Computed values

At the EAM (force field) level, Al$_{6}$WTi [P4/mmm] (remark: doubtful: it relaxed to a cell whose proportions differ from the given one's by over 8%) shows a bulk modulus of 83 GPa.
According to GGA-PBEsol, chalcopyrite ZnGeAs$_{2}$ [I$\bar{4}$2d] has a bulk modulus of 68 GPa.
At the PET-MAD-S 1.6 (machine-learned potential) level, NbHfC$_{2}$ [P4/mmm] shows a bulk modulus of 252 GPa.
According to GGA-PBEsol, Zn$_{4}$SeO$_{3}$ [P$\bar{4}$3m] has a bulk modulus of 114 GPa.
At the GGA-PBEsol level, rock-salt MgS shows a bulk modulus of 78 GPa. In the lab, it shows a bulk modulus of 78.9 GPa (powder, high-pressure equation of state).
At the GGA-PBEsol level, Pb$_{2}$SnLa [P4/mmm] shows a bulk modulus of 57 GPa.
At the GGA-PBEsol level, Ag$_{2}$SiO$_{3}$ [Cmcm] shows a bulk modulus of 73 GPa.
At the PET-OMat-S (machine-learned potential) level, HfSiC2 [P3m1] shows a bulk modulus of 156 GPa.
At the PET-OMAD-S (machine-learned potential) level, AlGaP2 [P-4m2] shows a bulk modulus of 81 GPa.
According to PET-OMAD-S (machine-learned potential), MgAgSb [F-43m] (at 1.5 GPa) has a bulk modulus of 69 GPa.
According to GGA-PBEsol, Cu$_{2}$InSb [P$\bar{6}$m2] has a bulk modulus of 93 GPa.
At the PET-OMat-S (machine-learned potential) level, Li$_{2}$NaAs [Fm$\bar{3}$m] shows a bulk modulus of 33 GPa.
According to r²SCAN, Cu$_{2}$AgNi [I4/mmm] has a bulk modulus of 157 GPa.
At the GGA-PBEsol level, hcp Li shows a bulk modulus of 14 GPa. In experiments on Li (Im-3m), the bulk modulus is 11.55 GPa (isothermal).
According to GGA-PBEsol, cubic ZnSe (under biaxial strain of +1% in the (001) plane) has a bulk modulus of 63 GPa. Experimentally, unstrained ZnSe (cubic ZnS type, F-43m) has a bulk modulus of 60 GPa (mean cation polyhedral modulus, equals crystal's by symmetry).
According to PET-OMAD-S (machine-learned potential), RhSc [R$\bar{3}$m] has a bulk modulus of 139 GPa.